Computed values

L12 VPt3 by revPBE -> calculated electronic band gap 0.00 eV
14H-cadmium(II) iodide, sheet, 1 layer by HSE06@PBE -> calculated lowest direct bandgap 3.543 eV; vs measured: CdI2 (P63mc): smallest direct gap 3.8 eV (at an unstated temperature, by optical reflectivity, on a single crystal)
TiSiC2 in P3m1, (11-20) surface, 8.0 Å film by HSE06 -> calculated lowest direct bandgap 1.465 eV
TiPdSi2 in Pmn21 by PET-MAD-S 1.6 (machine-learned potential) -> enthalpy of formation -0.51 eV per atom